{"compound": "cadmium oxide", "space_group": "P4₂/mnm, No. 136", "method": "r2SCAN", "mean atomic volume [Å3/atom]": 17, "expt.": "CdO (Fm-3m): volume = 12.94 Å³/atom (diffraction)"}
{"compound": "AuYS₂", "space_group": "Pnma, No. 62", "method": "r2SCAN", "C44 [GPa]": 6.1, "C55 [GPa]": 24.6, "C66 [GPa]": 21.1}
{"compound": "AuPdSc", "space_group": "Cmcm, No. 63", "method": "r2SCAN", "density of electronic states at εF [per eV per atom]": 0.55}
{"compound": "Ru2ZrGa", "space_group": "P4/mmm", "method": "r2SCAN", "compression modulus [GPa]": 206}
{"compound": "V4Ge2N", "space_group": "Pbam", "method": "r2SCAN", "abs(CQ) for N [MHz]": 0.332, "highest ν_NQR(N) [MHz]": 0.262}
{"compound": "AcCuPu2N4", "space_group": "Cmcm", "method": "r2SCAN", "m(Cu) [μB]": -0.06, "m(Pu) [μB]": 3.67}
{"compound": "potassium lanthanum sulfide", "space_group": "P6₃/mmc, No. 194", "method": "r2SCAN+rVV10", "energy above the ground-state hull [meV atom⁻¹]": 10, "cohesive energy of the solid [eV atom⁻¹]": 5.02, "ρ_calc [g/cm³]": 3.49}
{"compound": "V4GeC2As", "space_group": "P-6m2", "method": "r2SCAN", "imaginary part of the interband dielectric function at 3 eV": 11, "imaginary part of the interband dielectric function at 5 eV": 17}